Simulation summary

Task: estimate the r²SCAN result for In$_4$Ni$_2$Sc$_3$ (space group P-6).
Answer: average volume per atom 19.2 Å³/atom

Task: estimate the r²SCAN result for YLaN$_2$ (space group P4/mmm).
Answer: average volume per atom 16.8 Å³/atom

Task: estimate the r²SCAN+rVV10 result for Bi$_2$Sr$_4$O (space group I4mm).
Answer: average volume per atom 31.3 Å³/atom

Q: What does r²SCAN give for Au$_3$LaCa$_2$ (space group Cmmm)?
A: The average volume per atom is 24.6 Å³/atom.

Q: What does r²SCAN give for Ni$_3$Y$_2$B$_6$ (space group Cmmm)?
A: The average volume per atom is 10.5 Å³/atom.

Task: estimate the r²SCAN result for Hf5Ge3 (space group P63/mcm).
Answer: average volume per atom 19.0 Å³/atom

Q: What does r²SCAN give for TaSiAs (space group P4/nmm)?
A: The average volume per atom is 16.1 Å³/atom.
As measured, TaSiAs (P4/nmm) has a volume of 16.03 Å³/atom (diffraction).

Task: estimate the r²SCAN result for Ni$_2$B (space group I4/mcm).
Answer: average volume per atom 8.5 Å³/atom
Measurements on it find a volume of 8.82 Å³/atom (diffraction).

Task: estimate the r²SCAN result for TaHfN$_3$ (space group Pnma).
Answer: average volume per atom 10.6 Å³/atom

Q: What does r²SCAN give for In2Si2O7 (space group P21/c)?
A: The average volume per atom is 11.9 Å³/atom.
Experiment gives In2Si2O7 (C2/m) a volume of 11.89 Å³/atom (300 K, diffraction).

Q: What does r²SCAN give for AlTa$_4$C$_3$ (space group P6$_3$/mmc)?
A: The average volume per atom is 12.8 Å³/atom.
In the lab, it shows a volume of 12.64 Å³/atom (293 K, diffraction).

Q: What does r²SCAN give for Al$_2$Zn$_3$S$_6$ (space group C2)?
A: The average volume per atom is 20.3 Å³/atom.

Task: estimate the r²SCAN result for HfSc$_5$N$_5$ (space group C2/m).
Answer: average volume per atom 12.5 Å³/atom

Q: What does r²SCAN give for Au$_2$YSi (space group Cmcm)?
A: The average volume per atom is 19.0 Å³/atom.

Q: What does r²SCAN+rVV10 give for tetragonal Mn$_2$MgO$_4$?
A: The average volume per atom is 10.8 Å³/atom.
In the lab, Mn2MgO4 (I41/amd) shows a volume of 10.88 Å³/atom (diffraction).

Task: estimate the r²SCAN result for AlTi$_3$C (space group Pm-3m).
Answer: average volume per atom 14.5 Å³/atom

Task: estimate the r²SCAN result for TlInGa2Se4 (space group I422).
Answer: average volume per atom 26.4 Å³/atom

Task: estimate the r²SCAN result for WSr$_3$O$_6$ (space group P2$_1$/c).
Answer: average volume per atom 14.8 Å³/atom

Q: What does r²SCAN give for rock-salt LaN?
A: The average volume per atom is 18.7 Å³/atom.
As measured, it has a volume of 18.30 Å³/atom (diffraction).

Task: estimate the r²SCAN result for PuLiAs$_2$ (space group P2$_1$/m).
Answer: average volume per atom 20.4 Å³/atom

Q: What does r²SCAN give for Ga$_3$CuAs$_2$Se$_2$ (space group P-4m2)?
A: The average volume per atom is 22.3 Å³/atom.

Task: estimate the r²SCAN result for Ni$_3$CoMn$_4$Ge$_4$ (space group Pm).
Answer: average volume per atom 13.3 Å³/atom

Task: estimate the r²SCAN result for Rh$_2$B (space group Pnma).
Answer: average volume per atom 11.5 Å³/atom

Task: estimate the r²SCAN result for AlSiCN (space group P3m1).
Answer: average volume per atom 10.6 Å³/atom